Calculated properties

## RhPt₂Sn [P4/mmm, no. 123]
r²SCAN-L results
DOS near EF (about ±0.2 eV): 0.694 states/eV per atom
⟨vF⟩: 2.882 10⁵ m/s

## InGa₂AlP₄ [P4̄2m, no. 111], +0.5% (001) biaxial strain
DFT (PBEsol) results
calculated band gap Eg: 1.3 eV

## Se₄O₉ [R3̄, no. 148], -1% (0001) biaxial strain
r²SCAN+D3(BJ) results
calculated band gap Eg: 2.0 eV

## MgZn₂As₂ [P3̄m1, no. 164]
DFT (PBEsol) results
elastic modulus C44: 24.03 GPa
Hill-averaged Poisson ratio: 0.291
polycrystalline P-wave velocity: 4.554 km/s
transverse elastic wave velocity in the polycrystal: 2.473 km/s
elastic Debye temperature θD: 309.3 K

## 2H-tungsten diselenide [P6₃/mmc, no. 194]
HISS+SOC results
calculated band gap Eg: 1.5 eV
measured: band gap = 1.2 eV (2H)

## WMoPt2 [Pmmm]
DFT (PBEsol) results
cell volume per atom: 15 Å3/atom

## K₂RbSc₃Se₆ [Cm, no. 8]
mBJ results
remark: doubtful
electron band mass: 0.97 m_0

## Zr₂Ir₂BiSb [P4̄m2, no. 115]
DFT (LDA) results
cell volume per atom: 21 Å3/atom